Calculations on Sc2InAlN4 (P4/mmm) with PET-OMAD-S (machine-learned potential) (remark: without LO-TO splitting) yield a top zone-centre optical mode of 738 cm^-1.

Calculations on Mn3ZnTe4 (P-3m1) (lattice parameters set to CdMn3Te4 values) with LDA yield a magnetic moment of 1.55 Bohr magnetons per atom.

With SevenNet-l3i5 (machine-learned potential), we obtain for B2 FeCo (+2.4% strain along [001], no Poisson relaxation) a ΔE vs. the undeformed cell of 2.022 meV/atom and a uniaxial stress (+ tensile, − compressive) of 2.704 GPa.

Calculations on SnScGeSbSe5 (P3m1) (biaxially strained by +2% in the (0001) plane) with r2SCAN (remark: doubtful: it includes the strain energy of another functional's geometry) yield a ΔE vs. the undeformed cell of 14.30 meV/atom.

With SevenNet-0 (machine-learned potential), we obtain for ordered Ge0.25Si0.75 (P3m1) (biaxially strained by +2% in the (10-10) plane) (remark: without LO-TO splitting) a top zone-centre optical mode of 387 cm^-1. Experimentally, Ge0.25Si0.75 (diamond-type random alloy, Fd-3m) has a highest zone-centre phonon of 502 cm⁻¹ (film, 300 K, Raman scattering).

Calculations on FeZr2Se2S2 (Cm) with SevenNet-l3i5+D3(BJ) (machine-learned potential) yield a shear modulus (VRH average) of 24.41 GPa and a VRH Young's modulus of 65.20 GPa.

With PBEsol, we obtain for ordered Al0.25In0.75Sb0.5As0.5 (Pm) an E_f of -0.15 eV per atom.

Calculations on NbAs2 (C2/m) (initial symmetry C2/m) with PET-MAD-S 1.6 (machine-learned potential) yield a volume per atom of 18.4 Å³/atom. When it is measured, the volume is 18.01 Å³/atom (295 K, diffraction).

With rev-vdW-DF2, we obtain for WSeTe (P-3m1) (-1% biaxial strain in the (0001) plane) a calculated VBM–CBM gap of 0.65 eV.

Calculations on InPr3N (Pm-3m) with PET-OMat-S (machine-learned potential) yield a volume per atom of 26.3 Å³/atom. As measured, it has a volume of 25.14 Å³/atom (diffraction).

Calculations on SnZn2Hg (F-43m) (P = 3 GPa) with PBEsol yield an average v_F of 11.72 10⁵ m/s.

Calculations on half-Heusler BiPtY with PBEsol yield a theoretical density of 11.12 g cm⁻³, a nearest-neighbor distance averaged over all atoms of 2.881 angstrom, a unit cell dimension a of 6.653 angstrom and a mean bond length between the Pt site and its 8 nearest neighbours of 2.881 angstrom. Experimentally, BiPtY (F-43m) has a = 6.64 Å (half-Heusler (MgAgAs type), single crystal, X-ray diffraction).

Calculations on ordered Mg0.5Zn0.5O (Cmmm) with mBJ yield a calculated minimum direct band gap of 3.877 eV. Measurements on Mg0.5Zn0.5O (alloy, P63mc) find a band gap of 4.5 eV (film).

Calculations on SnGe7Se8 (Cm) (+0.8% biaxial strain in the (001) plane) with r²SCAN+rVV10 (remark: doubtful) yield a directionally averaged hole effective mass (harmonic mean) of 1.281 m_e.

With PBEsol, we obtain for InCu2ScO4 (P2/m) ([100] axis strained uniaxially by -1.5%) an average electron effective mass of 0.65 m_e.

With PBEsol, we obtain for Ag3Zn3Sn2 (Pmm2) a theoretical density of 8.609 g cm⁻³, a nearest-neighbor distance averaged over all atoms of 2.745 angstrom, a unit cell dimension a of 4.362 angstrom, a b of 5.666 angstrom, a unit-cell edge length c of 5.909 angstrom and an average first-shell bond length around the Zn site of 2.868 angstrom.

Calculations on AlInAsN (Pmm2) (biaxially strained by +0.75% in the (001) plane) with PBE yield a calculated VBM–CBM gap of 0.00 eV.

With PBEsol, we obtain for CdLi2SiSe4 (I-4) (biaxially strained by -1.2% in the (001) plane) an average electron effective mass of 0.25 m_e.

Calculations on a sheet of CPH6F with r2SCAN (remark: doubtful) yield an E_vac − E_VBM of 6.70 eV.

With MACE-MPA-0 (machine-learned potential), we obtain for SbO2Br (P4/mmm) (remark: without LO-TO splitting) a top zone-centre optical mode of 739 cm^-1.

Calculations on 3R-InCuO2 (biaxially strained by -1% in the (0001) plane) with PBE yield a unit cell dimension a of 3.314 angstrom, a unit-cell edge length c of 17.58 angstrom, a theoretical density of 6.265 g cm⁻³, a nearest-neighbor distance averaged over all atoms of 1.937 angstrom, a shortest bond length from In to its first coordination sphere of 2.197 angstrom and a longest In–neighbour distance in the first coordination sphere of 2.197 angstrom. In experiments on unstrained InCuO2 (3-layer polytype, R-3m), a = 3.29, c = 17.39 Å (powder).

Calculations on NiCoBi2O6 (C2/c) with PBE+U yield a volume per atom of 11.8 Å³/atom.

With PBEsol, we obtain for calcite-type InBO3 (R-3c) (-1.5% biaxial (0001) strain at constant perpendicular cell length) an ε(0) of 10.1.

Calculations on ordered Ba0.5Ca0.5TiO3 (P4/mmm) (biaxially strained by +1.5% in the (001) plane) with optB88-vdW yield a calculated VBM–CBM gap of 1.76 eV.

Calculations on TlAlS2 (P6_3/mmc) with PET-OMAD-S (machine-learned potential) yield a volume per atom of 20.1 Å³/atom.

With PBE, we obtain for SnAsGe2 (Pmm2) (remark: doubtful: it includes the strain energy of another functional's geometry) an E_f of 0.22 eV per atom.

Calculations on In2Ga3AlP6 (Cm) (-3% uniaxial strain along [010]) with PBE0@PBE yield a calculated VBM–CBM gap of 2.57 eV.

With PBE, we obtain for Ba2Zr7O16 (R-3) a calculated minimum direct band gap of 4.143 eV.

With PBE, we obtain for Zr2Hf5N7 (C2/m) an E_f of -1.71 eV per atom.

With r2SCAN, we obtain for ordered Zn0.5Cd0.5Ga0.5In1.5O4 (R3m) (remark: doubtful) a directionally averaged hole effective mass (harmonic mean) of 1.599 m_e.

Calculations on GaInScN3 (Cm) (biaxially strained by -0.8% in the (100) plane) with PET-OMAD-S (machine-learned potential) yield a volume per atom of 13.5 Å³/atom.

With LDA (VWN), we obtain for SnSeTe (P3m1) (-2.25% uniaxial strain along [1-100]) a calculated VBM–CBM gap of 0.00 eV.